First-principles data

rock-salt SnSb [Fm-3m] by GGA-PBEsol => atomic volume 28.2 Å³ per atom; vs lab value: volume = 28.79 Å³/atom (diffraction)
ZnCdCu$_2$F$_8$ [Cccm, #66] by SevenNet-0 (machine-learned potential) => atomic volume 12.0 Å³ per atom
lithium tantalate [P4/mbm, #127] by PET-MAD-S 1.6+D3(BJ) (machine-learned potential) => atomic volume 11.2 Å³ per atom; vs lab value: LiTaO3 (R3c): volume = 10.57 Å³/atom (293 K, diffraction)
In$_2$Ga$_3$Al$_3$N$_8$ [Pm, #6], +1% equibiaxial strain in (100) by PET-OMAD-S (machine-learned potential) => atomic volume 12.1 Å³ per atom
CuMnO$_2$ [C2/m, #12] by WC (remark: not the ground state) => atomic volume 11.3 Å³ per atom; vs lab value: volume = 11.38 Å³/atom (diffraction)
In$_2$AsSb [P$\bar{4}$m2, #115], +3% equibiaxial strain in (001) by GGA-PBEsol => atomic volume 32.1 Å³ per atom
WPtPd [Imm2, #44] by PET-OMAD-S (machine-learned potential) => atomic volume 14.8 Å³ per atom
TiWO$_5$ [Amm2, #38], -2.4% equibiaxial strain in (001) by GGA-PBEsol => atomic volume 12.6 Å³ per atom
Nd$_2$Zn$_3$Tl$_3$ [Pmmm, #47], +0.8% equibiaxial strain in (010) by PET-OMat-S (machine-learned potential) => atomic volume 24.7 Å³ per atom
Y$_2$ScAlO$_6$ [P4/mmm, #123] by GGA-PBE => atomic volume 11.5 Å³ per atom
B$_2$NAs [P$\bar{6}$m2, #187] by rev-vdW-DF2 => atomic volume 13.5 Å³ per atom
GaAlWO6 [P-421m], +1% biaxial strain in the (001) plane by GGA-PBE => atomic volume 10.5 Å³ per atom
zinc telluride [F$\bar{4}$3m, #216] by PBE+D3(BJ) => atomic volume 28.5 Å³ per atom; vs lab value: volume = 28.22 Å³/atom (diffraction)
Fe$_2$PtPd$_3$Ni$_6$ [Pmm2, #25] by GGA-PBE => atomic volume 12.7 Å³ per atom
Ge$_{11}$Si [Cm, #8], +0.5% equibiaxial strain in (010) by Tersoff (force field) => atomic volume 22.6 Å³ per atom
Ag$_2$CuSn [P3m1, #156], under 10 GPa pressure by vdW-DF-C09 => atomic volume 16.3 Å³ per atom